Simulation summary

crystal	symmetry	case	measured	functional	remark	V/N [Å3/atom]
Cd0.625Pb0.375S	P63/mmc	random alloy	-	r²SCAN+rVV10	The cell didn't keep the structure that is given, since the atoms of one kind of site moved 0.66 Å together, its atoms lie 0.49 Å (rms) from their sites and it was strained by 34%, so its values are those of a distorted form	22
2H-MoSe2	-	-	-	r²SCAN+rVV10	-	21
(MoxCr1−x)2B (x = 0.75)	I4/mcm	disordered solid solution	-	DFT (r2SCAN)	The cell didn't keep the structure that is given, since the atoms of one kind of site moved 0.13 Å together, so its values are those of a distorted form	11
HfxTa1−xC (x = 0.5)	Fm-3m	disordered solid solution	-	DFT (r2SCAN)	-	12
TiCrC2	P6_3/mmc	-	-	DFT (r2SCAN)	-	9
stibnite Sb2S3	Pnma	-	volume 24.33 Å³/atom (225 K, diffraction)	r²SCAN+rVV10	-	25
Yb2O2Se	P-3m1	-	volume 16.41 Å³/atom (diffraction)	DFT (r2SCAN)	-	17
Ba3V4O13	C2/c	-	volume 16.68 Å³/atom (diffraction)	DFT (r2SCAN)	-	17
VAl2.25Pt0.75	I4/mmm	disordered solid solution	-	DFT (r2SCAN)	-	15
Lu0.65Bi0.35VO4	I41/a	random alloy	-	DFT (r2SCAN)	-	12
CaAgxPt1−xSb (x = 0.75)	Pnma	disordered solid solution	-	DFT (r2SCAN)	-	25
MgxAg1−xTe (x = 0.938)	P6_3mc	disordered solid solution	-	r²SCAN+rVV10	-	33
Mo4O11	Pc	-	Mo4O11 (Pna21): volume 15.03 Å³/atom (diffraction)	r²SCAN+U	-	15
YbC2	I4/mmm	-	-	DFT (r2SCAN)	-	14
InxGa1−xSe (x = 0.104)	P6_3/mmc	disordered solid solution	-	r²SCAN+rVV10	-	25
InP1−xSbx (x = 0.756)	F-43m	disordered solid solution	-	r²SCAN+rVV10	-	32
(InxLa1−x)2O3 (x = 0.896)	Ia-3	disordered solid solution	-	DFT (r2SCAN)	-	14
MnAlxMg1−xGe (x = 0.75)	P4/nmm	disordered solid solution	-	DFT (r2SCAN)	-	15
CaB2O(OH)6·2H2O	P-1	-	volume 8.07 Å³/atom (diffraction)	r²SCAN+rVV10	-	8
SiP	C2/m	-	SiP (Cmc21): volume 20.64 Å³/atom (293 K, diffraction)	r²SCAN+rVV10	-	21
Cu2Cd0.5Mg0.5SiSe4	Pmn2_1	disordered solid solution	-	DFT (r2SCAN)	-	22
Lu2Ti0.7Sn1.3O7	Fd-3m	disordered solid solution	-	DFT (r2SCAN)	-	12
FeCoP	Pnma	-	-	DFT (r2SCAN)	-	11
Cu2Hg0.75Mn0.25SnS4	I-42m	random alloy	-	DFT (r2SCAN)	-	21
Nb0.222V0.778Si2	P6222	random alloy	-	DFT (r2SCAN)	-	13
simple hexagonal graphite (C)	-	-	C (Fd-3m): volume 5.67 Å³/atom (313 K, diffraction)	r²SCAN+rVV10	-	9
Gd0.667Y2.333GaO6	Cmc2_1	disordered solid solution	-	DFT (r2SCAN)	-	13
YTixCr1−xO3 (x = 0.5)	Pnma	disordered solid solution	-	r²SCAN+U	-	11
SrIrO4	Pbcm	-	-	DFT (r2SCAN)	-	13
BaCrS2	P4/nmm	-	-	DFT (r2SCAN)	-	24
Cu2HgGe0.267Sn0.733S4	I-42m	disordered solid solution	-	DFT (r2SCAN)	-	21
FexCo1−xTi2S4 (x = 0.733)	C2/m	disordered solid solution	-	DFT (r2SCAN)	One of its two starts of the spins gave no result, and may have been far lower, so its energies are only upper limits	17